Computed values

With PBE+D3, we obtain for triclinic K₂Au₂SnS₄ in P-1 a calculated E_gap of 1.6 eV. In experiments on K2Au2SnS4 (P-1), the band gap is 2.75 eV (triclinic). With CAM-B3LYP, we obtain for paramelaconite (Cu₄O₃) (r²SCAN-relaxed geometry) a calculated E_gap of 5.7 eV. In experiments on Cu4O3 (paramelaconite, I41/amd), the optical gap is 1.75 eV (298 K, approximate, sputtered film, direct allowed transition assumed, Tauc plot). With r2SCAN, we obtain for orthorhombic In₄Te₃ in Pnnm a cohesive energy (E_c) of 2.74 eV/atom. Calculations on orthorhombic HoCoO₃ in Pnma with PBE+D3 (remark: 4f levels left out) yield a calculated E_gap of 0.4 eV. Calculations on KEuPSe4 in P21/m with AM05 yield an average volume per atom of 29 Å³ per atom. When it is measured, the volume is 29.30 Å³/atom (173 K, diffraction). Calculations on cubic Si₃N₄ with revTPSS yield a speed of sound for longitudinal waves of 12.7 km s⁻¹, a shear wave velocity of 7.99 km s⁻¹ and a Debye characteristic temperature of 1279 K. In the lab, Si3N4 (Fd-3m) shows a longitudinal speed of sound of 12.55 km/s (cubic spinel (gamma), ceramic, Brillouin scattering) and a transverse speed of sound of 7.84 km/s (cubic spinel (gamma), ceramic, Brillouin scattering). In the lab, Si3N4 (phase not stated) shows a Debye temperature of 1150 K. With optB86b-vdW, we obtain for RbClO3 in R3m an average volume per atom of 17 Å³ per atom. When RbClO3 (R3m) is measured, the volume is 17.51 Å³/atom (diffraction). With BEEF-vdW, we obtain for palmierite-type Sr₃(PO₄)₂ an average volume per atom of 13 Å³ per atom. As measured, it has a volume of 12.76 Å³/atom (diffraction). With vdW-DF3-opt2, we obtain for perovskite KCoF₃ (remark: in its own antiferromagnetic order) a net spin moment of 0.0 μB per atom. Calculations on half-Heusler ErPdBi with r2SCAN yield a lattice constant a of 6.634 Å. In experiments on it, a = 6.595 Å (300 K, powder X-ray diffraction). With AM05, we obtain for rutile TiO2 in P42/mnm a calculated smallest valence-to-conduction band separation at the same k-point of 1.86 eV. Experimentally, it has a smallest direct gap of 3.2 eV (rutile). Calculations on trigonal Ni₃₁Si₁₂ in P321 with revPBE+D3 yield a bulk elastic modulus of 228 GPa. With CAM-B3LYP, we obtain for chalcopyrite MnGeAs₂ (r²SCAN-relaxed geometry) a calculated E_gap of 4.2 eV. With vdW-DF2, we obtain for rhombohedral Co₃Sn₂S₂ in R-3m a speed of sound for longitudinal waves of 4.24 km s⁻¹, a shear wave velocity of 2.32 km s⁻¹ and a Debye characteristic temperature of 293 K. With PET-OMat (a learned potential that was trained on PBE), at its own relaxed structure and not DFT's, we obtain for Be2C in Fm-3m an average volume per atom of 7 Å³ per atom. Experiment gives it a volume of 6.77 Å³/atom (diffraction). With HSEsol, we obtain for cubic CsSnCl3 in Pm-3m a lattice constant a of 5.519 Å. In experiments on CsSnCl3 (Pm-3m), a = 5.589 Å (powder XRD). With HISS, we obtain for antifluorite K₂Se in Fm-3m (cell and ions relaxed in r2SCAN+rVV10) a calculated E_gap of 3.4 eV. With BEEF-vdW, we obtain for hexagonal La₅Ge₃ in P6₃/mcm a lattice constant a of 9.056 Å and a cell parameter along the c axis of 6.938 Å. In the lab, it shows a = 8.958, c = 6.795 Å (Mn5Si3 type, x-ray diffraction). With BLYP, we obtain for NiSO4·H2O in C2/c a bulk elastic modulus of 56 GPa. As measured, it has a bulk modulus of 60 GPa (monoclinic kieserite type (alpha), high-pressure crystallography). Calculations on monoclinic TaNi₃ with r2SCAN+D4 yield an E_form of -0.3 eV/atom. With PBEsol, we obtain for marshite (CuI) an elastic stiffness c33 of 62.3 GPa, an elastic stiffness c44 of 24.1 GPa and an elastic stiffness c66 of 24.1 GPa. Measurements on it find a C44 of 18.2 GPa (sphalerite). Calculations on orthorhombic LuFeO3 in Pnma with r2SCAN yield a lattice constant a of 5.552 Å, a lattice parameter b of 7.560 Å and a cell parameter along the c axis of 5.187 Å. In the lab, it shows a = 5.215, b = 5.554, c = 7.564 Å (orthorhombic perovskite, Pbnm setting, powder XRD, on the paper's own axes). Calculations on layered LiCoO₂ with r2SCAN+U (remark: without LO-TO splitting) yield a highest-frequency Γ mode without LO–TO splitting of 616 cm-1. When LiCoO2 (R-3m) is measured, the highest zone-centre phonon is 595 cm⁻¹ (rhombohedral layered, Raman spectroscopy). Calculations on hexagonal DyCuGe in P6₃mc with PBEsol yield a lattice constant a of 4.209 Å and a cell parameter along the c axis of 7.086 Å. As measured, it has a = 4.231, c = 7.179 Å (polycrystal, 300 K, powder XRD).